DFT results

orthorhombic Co₃PdPt₂ [Amm2]
functional: HSE06 hybrid DFT
theoretical energy gap: 0.00 eV

monoclinic Ca₃MgMo₄O₁₆ [C2]
functional: HSE06 hybrid DFT
theoretical energy gap: 4.15 eV

orthorhombic OSZr [Pnma]
functional: HSE06+D3(BJ)
theoretical energy gap: 3.12 eV

rhombohedral CoO₆Pb₂Te [R-3], uniaxial [0001] strain of +1.2%
functional: PBEsol+DMFT
theoretical energy gap: 2.78 eV

palmierite-type Ba₃Nb₂O₈ [R-3m], (0001)-plane biaxial strain: +0.5%
functional: r2SCAN meta-GGA
theoretical energy gap: 5.24 eV

Mg5La [P4/mmm]
functional: optPBE-vdW
theoretical energy gap: 0.00 eV

cubic FeGaRhZr [F-43m]
functional: DFT (PBEsol)
theoretical energy gap: 0.00 eV

monoclinic Al₃BaCu₆Eu₂ [C2/m]
functional: HSE12s
theoretical energy gap: 0.00 eV

monoclinic HfS₇Sn₃Te [Pm]
functional: MS-PBEl
theoretical energy gap: 0.00 eV

orthorhombic AlFeMn₂Ta₂ [Cmcm]
functional: DFT (PBEsol)
theoretical energy gap: 0.00 eV

stannite Cu₂HgSe₄Sn
functional: HSE06 hybrid DFT
theoretical energy gap: 0.32 eV
lab value: band gap 0.17 eV (tetragonal)

RuAl2 [Fddd], +2.4% uniaxial strain along [010]
functional: DFT (PBEsol)
remark: doubtful: the gap is so narrow that the bands may be crossed or inverted
theoretical energy gap: 0.08 eV
lab value: unstrained RuAl2 (Fddd): band gap 0.3 eV (polycrystal, 95% dense, Arrhenius fit of resistivity above 500 K)

monoclinic indium(III) antimonide (InSb) [C2/m]
functional: HSE12s
theoretical energy gap: 0.00 eV
lab value: InSb (cubic, F-43m): band gap 0.18 eV (300 K)

tetragonal Ga₂NbTa₂ [P4/mbm]
functional: BLYP
theoretical energy gap: 0.00 eV

tetragonal Ag₅Ti [P4/mmm]
functional: DFT (PBEsol)
theoretical energy gap: 0.00 eV

tetragonal Ge₂Ni₂PdW [P4mm], applied [110]–[001] shear of +3.38%
functional: DFT-LDA
theoretical energy gap: 0.00 eV

cubic CoMoNbRu [F-43m], uniaxial [111] strain of +1.2%
functional: r2SCAN meta-GGA
theoretical energy gap: 0.00 eV

CdGeAs2 [Amm2], on the lattice of CdSiAs2
functional: SG4
theoretical energy gap: 0.00 eV
lab value: unstrained CdGeAs2 (I-42d): band gap 0.53 eV

orthorhombic BiIn₂S₄ [Imma]
functional: HSE06 hybrid DFT
theoretical energy gap: 0.00 eV

hexagonal C₂SeSnTa₄ [P-6m2]
functional: HSE06 hybrid DFT
theoretical energy gap: 0.00 eV

Sc2TaNbO8 [Pnc2]
functional: HSE06 hybrid DFT
theoretical energy gap: 4.51 eV

hexagonal titanium diboride (TiB₂) [P6/mmm], at the lattice parameters of InB₂
functional: MGGAC
theoretical energy gap: 0.00 eV
lab value: unstrained TiB2 (phase not stated): band gap 0 eV (a metal, no gap)

cubic CuMg₂Ni [Fm-3m]
functional: HSE12s
theoretical energy gap: 0.00 eV

tetragonal CoGaGe [P4/nmm], (001)-plane biaxial strain: +2.4%
functional: DFT (PBEsol)
theoretical energy gap: 0.00 eV

C2H8BrN [C2/m]
functional: HSE06+D3
theoretical energy gap: 6.19 eV

Pb7S6Se [R-3]
functional: mBEEF
theoretical energy gap: 0.86 eV

tetragonal BeGeLiNaSe₄ [I-4]
functional: HSE06 hybrid DFT
theoretical energy gap: 3.10 eV

monoclinic Al₃CoCu₂LiScTa [Pm], +1.6% biaxial strain in (001), no Poisson relaxation
functional: r2SCAN meta-GGA
theoretical energy gap: 0.00 eV

trigonal AsClTe [P3m1]
functional: DFT-LDA
theoretical energy gap: 1.12 eV

VMoFe2As4 [Pm]
functional: HSE06 hybrid DFT
theoretical energy gap: 0.00 eV

Se3Te2 [Cc]
functional: HSE06+D3(BJ)
theoretical energy gap: 1.40 eV
lab value: Te0.4Se0.6 (alloy, P3121): band gap 1.25 eV (film, transmittance and reflectance)

L12 Ir₃Ta [Pm-3m]
functional: optB88-vdW
theoretical energy gap: 0.00 eV